Computed values

We ran r2SCAN+U on murdochite-type MnNi6O8 and found that its atomic volume is 9.6 Å³/atom. Experimentally, it has a volume of 9.60 Å³/atom (diffraction). We ran r2SCAN+U on tetragonal F2FeHgO in I4_122 and found that its atomic volume is 14.6 Å³/atom. We ran r2SCAN+rVV10 on tetragonal AgAt2Fr in P4/nmm and found that its atomic volume is 45.3 Å³/atom. When orthorhombic Br5CeRb2 in Pnma is calculated with r2SCAN+U, the atomic volume is 35.3 Å³/atom. We ran DFT (r2SCAN) on NaCuF3 in Pbam and found that its atomic volume is 12.0 Å³/atom. When trigonal BaHfO6W in P312 is calculated with DFT (r2SCAN), the atomic volume is 15.8 Å³/atom. We ran DFT-PBE on cubic SbTi3 in Fm-3m and found that its atomic volume is 17.6 Å³/atom. Experiment gives SbTi3 (Pm-3n) a volume of 17.76 Å³/atom (diffraction). When trigonal Au4Mn in P-3m1 is calculated with DFT (r2SCAN), the atomic volume is 17.2 Å³/atom. When hexagonal LaPt2Sn in P6_3/mmc is calculated with DFT-PBE, the atomic volume is 22.4 Å³/atom. We ran r2SCANh on cubic Ba2MoO6Ta in Fm-3m and found that its atomic volume is 13.8 Å³/atom. When Mn2FeCl6 in Pnnm is calculated with DFT (r2SCAN), the atomic volume is 21.6 Å³/atom. When Na3MnFe2O6 in P-1 is calculated with r2SCAN+U, the atomic volume is 10.6 Å³/atom. We ran r2SCAN+U+rVV10 on tetragonal MnO4V2 in I4_1/amd and found that its atomic volume is 11.0 Å³/atom. In the lab, MnO4V2 (Fd-3m) shows a volume of 11.04 Å³/atom (diffraction). When hexagonal AsMnNb in P-62m is calculated with DFT (r2SCAN), the atomic volume is 15.2 Å³/atom. We ran r2SCAN+rVV10 on monoclinic Fe2O5Te in P2_1 and found that its atomic volume is 12.1 Å³/atom. We ran r2SCAN+rVV10 on TaTeCl in P31m and found that its atomic volume is 25.4 Å³/atom. We ran DFT-PBE on cubic CuO4Rh2 and found that its atomic volume is 11.3 Å³/atom. In the lab, CuO4Rh2 (I41/amd) shows a volume of 10.76 Å³/atom (295 K, diffraction). When tetragonal La2MoO5 in I4/m is calculated with DFT-PBE, the atomic volume is 15.4 Å³/atom. When rhombohedral Fe9N8 in R3m is calculated with DFT (r2SCAN), the atomic volume is 10.9 Å³/atom. When trigonal CdO6Sb2 in P-31m is calculated with DFT (r2SCAN), the atomic volume is 12.8 Å³/atom. We ran DFT (r2SCAN) on rock-salt SeZr in Fm-3m and found that its atomic volume is 20.5 Å³/atom. We ran DFT (r2SCAN) on hexagonal Mn3S2Se in P-62m and found that its atomic volume is 17.9 Å³/atom. We ran DFT (r2SCAN) on orthorhombic Al4MnTh2 in Cmcm and found that its atomic volume is 22.2 Å³/atom. We ran DFT (r2SCAN) on triclinic Cu2F11Na7 in P-1 and found that its atomic volume is 13.3 Å³/atom.